DFT results

BeAl2S4, sheet by HSE06@PBE => valence band maximum below the vacuum level 5.76 eV
triclinic ordered Al$_{0.5}$Ga$_{0.5}$As in #1 by DFT-LDA (remark: doubtful: it includes the strain energy of another functional's geometry) => configurational energy (P3m1 ordering taken as zero) 0.425 meV per atom
orthorhombic ordered W$_{0.75}$Mo$_{0.25}$Si$_{2}$ in #65, (100)-plane biaxial strain: -0.5% by r2SCAN meta-GGA => strain energy per atom 1.336 meV per atom, average in-plane normal stress (+ tensile, − compressive) -3.087 GPa
purple plague (AuAl$_{2}$), ε_[001] = +1.5%, uniaxial by r2SCAN meta-GGA (remark: without LO-TO splitting) => highest phonon wavenumber at q = 0 (without LO–TO splitting) 268 cm⁻¹
rutile-type iridium oxide, ε_[001] = -3%, uniaxial by revTPSS => density of states N(E) averaged over approximately E$_{F}$ ± 0.2 eV 0.471 states/eV per atom
cubic La$_{3}$YFe$_{4}$O$_{12}$ in #229, cell parameters taken from La$_{3}$YAl$_{4}$O$_{12}$ by DFT-LDA => density of states N(E) averaged over approximately E$_{F}$ ± 0.4 eV 0.515 states/eV per atom, spin polarization around the Fermi energy -66.41 %, maximum local spin moment 2.129 μB
tetragonal Eu$_{4}$PrGeSi$_{2}$ in #140 by PBE+U => volume 30.0 Å³ per atom
trigonal GeSi$_{5}$C$_{6}$ in #156, pressurized to 4 GPa by PET-MAD-S 1.6 (machine-learned potential) => volume 10.4 Å³ per atom
Ta2NbWRu4 in P4mm by r2SCAN meta-GGA => cell length a 2.995 Å, cell parameter along the c axis 13.96 Å, density 13.83 g/cm³, ⟨d$_{NN}$⟩ 2.698 Å, shortest W–X distance (X in the first shell) 2.634 Å, longest W–neighbour distance in the first coordination sphere 2.995 Å
orthorhombic PdNi$_{3}$ in #65 by DFT (PBEsol) => E$_{form}$ 0.06 eV per atom
rhombohedral scandium aluminate in #155, (10-10)-plane biaxial strain: +1.5% by DFT-LDA => volume 9.9 Å³ per atom; vs experiment: unstrained ScAlO3 (Pnma): volume 9.30 Å³/atom (293 K, diffraction)
NbV2In in Ama2, -1.5% biaxial strain in the (001) plane by DFT (PBE) => density of states N(E) averaged over approximately E$_{F}$ ± 0.2 eV 1.183 states/eV per atom, strain energy per atom 4.939 meV per atom, average in-plane normal stress (+ tensile, − compressive) -3.356 GPa
orthorhombic ordered Ta$_{0.5}$Nb$_{0.5}$N in #44 by DFT (PBE) => CBM effective mass 0.46 mₑ
3R-CuRhO$_{2}$, ε_[1-100] = +0.8%, uniaxial by optB88-vdW (remark: doubtful) => CBM effective mass 0.56 mₑ
monoclinic indium sulfide in #9 by rev-vdW-DF2 => directionally averaged hole effective mass (harmonic mean) 0.605 mₑ
monoclinic ordered PbHgS$_{1.75}$Se$_{0.25}$ in #8 by revTPSS (remark: doubtful: it includes the strain energy of another functional's geometry) => E$_{form}$ -0.19 eV per atom
A15 niobium-germanium by r2SCAN meta-GGA => E$_{form}$ -0.34 eV per atom
tetragonal Ba$_{2}$MnCoO$_{6}$ in #123 by revPBE (remark: doubtful: it includes the strain energy of another functional's geometry) => E$_{form}$ -1.94 eV per atom
YInSe$_{2}$Cl$_{2}$, freestanding sheet, cell parameters taken from YInTe$_{2}$Cl$_{2}$ by GLLB-SC => calculated minimum direct band gap 4.133 eV
NbAlN2 in P3m1, at 12 GPa by DFT (PBE) => density of states N(E) averaged over approximately E$_{F}$ ± 0.2 eV 0.479 states/eV per atom, ⟨v$_{F}$⟩ 3.013 10⁵ m/s
rhombohedral SnHf$_{5}$N$_{8}$ in #166 by DFT (PBE) => CBM effective mass 0.32 mₑ
monoclinic ordered Hf$_{0.25}$Zr$_{0.75}$S$_{0.5}$Se$_{1.5}$ in #6, uniaxially strained by +3% along [010], zero transverse strain by GFN1-xTB (tight binding) (remark: doubtful: it relaxed to a cell whose proportions differ from the given one's by over 8%) => calculated band-gap energy 0.12 eV
ZnAl2O4 in Fd-3m, on the lattice of CdAl2O4 by DFT (PBEsol) => ⟨d$_{NN}$⟩ 1.988 Å, mean Zn-site bond distance (CN = 4) 2.038 Å
tetragonal Li$_{2}$PtH$_{4}$ in #139 by DFT (PBE) => θ$_{D}$ from the mean sound velocity 272.6 K
tetragonal ordered MgS$_{0.5}$Se$_{0.5}$ in #115, ε_[001] = -0.8%, uniaxial by DFT (PBEsol) (remark: without LO-TO splitting) => highest phonon wavenumber at q = 0 (without LO–TO splitting) 324 cm⁻¹
MgIn2HfO6 in P-3m1 by MACE-MPA-0 (machine-learned potential) (remark: without LO-TO splitting) => highest phonon wavenumber at q = 0 (without LO–TO splitting) 582 cm⁻¹
monoclinic OsSbS in #14, ε_[100] = +3%, uniaxial by SevenNet-l3i5 (machine-learned potential) => volume 19.2 Å³ per atom
orthorhombic NbNiP in #62 by DFT (PBE) => cell length a 6.141 Å, cell length b 3.602 Å, cell parameter along the c axis 7.114 Å
tetragonal Na$_{4}$OI$_{2}$ in #139 by SevenNet-l3i5 (machine-learned potential) (remark: without LO-TO splitting) => highest phonon wavenumber at q = 0 (without LO–TO splitting) 366 cm⁻¹
MgZn3S2Se2 in Cm by PET-OMAD-S (machine-learned potential) => E$_{form}$ -0.86 eV per atom
orthorhombic PdPtTe$_{2}$ in #47, ε_[001] = -1.5%, uniaxial by DFT (PBE) => density of states N(E) averaged over approximately E$_{F}$ ± 0.2 eV 0.155 states/eV per atom, ⟨v$_{F}$⟩ 6.094 10⁵ m/s, strain energy per atom 1.382 meV per atom, tension-positive uniaxial stress -1.005 GPa
hcp cobalt in #194, (0001)-plane biaxial strain: +0.8% by DFT (PBEsol) => cell length a 2.474 Å, cell parameter along the c axis 3.954 Å, density 9.337 g/cm³, ⟨d$_{NN}$⟩ 2.439 Å, shortest Co–X distance (X in the first shell) 2.439 Å, longest Co–neighbour distance in the first coordination sphere 2.474 Å; vs experiment: unstrained Co (hcp, P63/mmc): a = 2.51 Å (298 K); unstrained Co (α, hcp, P63/mmc): density 8.9 g/cm³ (293 K)